At the QSGW level, rock-salt yttrium(III) nitride (Fm-3m, No. 225) (ε_[001] = -1.5%, uniaxial) shows a theoretical direct band gap of 1.779 eV. In the lab, unstrained YN (Fm-3m) shows a smallest direct gap of 1.45 eV (powder, optical absorption edge).

According to DD-RSH-CAM, tetragonal AgInTe2 (silver indium ditelluride) (I-42d, No. 122) (uniaxially strained by +2.25% along [110], zero transverse strain) has a theoretical direct band gap of 1.039 eV. As measured, unstrained AgInTe2 (I-42d) has a smallest direct gap of 1.12 eV (300 K, absorption).